{"compound": "VReSb₄", "space_group": "Cm, #8", "method": "hybrid DFT (HSE06)", "volume per atom [Å³/atom]": 20}
{"compound": "Y3Zr", "space_group": "Pm-3m", "method": "DFT-PBEsol", "volume per atom [Å³/atom]": 28}
{"compound": "MoWO4Cl4", "space_group": "Pm", "method": "DFT (LDA)", "volume per atom [Å³/atom]": 22}
{"compound": "Ga₅As₂Sb₃", "space_group": "Imm2, #44", "method": "DFT (LDA)", "volume per atom [Å³/atom]": 25}
{"compound": "TaVGa₂", "space_group": "Amm2, #38", "system": "under biaxial strain of +0.8% in the (001) plane", "method": "hybrid DFT (HSE06)", "volume per atom [Å³/atom]": 15}
{"compound": "Eu₂Mg₄AgAu", "space_group": "Amm2, #38", "method": "PET-OMat-S (machine-learned potential)", "volume per atom [Å³/atom]": 25}
{"compound": "NaSbSe₂", "space_group": "R3̄m, #166", "system": "under biaxial strain of +0.75% in the (112̄0) plane", "method": "hybrid DFT (HSE06)", "volume per atom [Å³/atom]": 26}
{"compound": "Ba₂AlTaO₆", "space_group": "Fm3̄m, #225", "system": "under 8 GPa", "method": "SevenNet-0 (machine-learned potential)", "volume per atom [Å³/atom]": 12}
{"compound": "GaAl₅P₆", "space_group": "P3m1, #156", "method": "DFT-PBEsol", "volume per atom [Å³/atom]": 20}
{"compound": "Sn4PbTe5", "space_group": "I4", "method": "PET-OMat-S (machine-learned potential)", "volume per atom [Å³/atom]": 34}
{"compound": "monoclinic SiAs", "system": "under 1.5 GPa", "method": "r2SCAN+D3(BJ)", "volume per atom [Å³/atom]": 22}
{"compound": "ZnAs2", "space_group": "Pna21", "method": "DFT-PBEsol", "volume per atom [Å³/atom]": 23, "experiment": "ZnAs2 (P21/c): volume 23.29 Å³/atom (diffraction)"}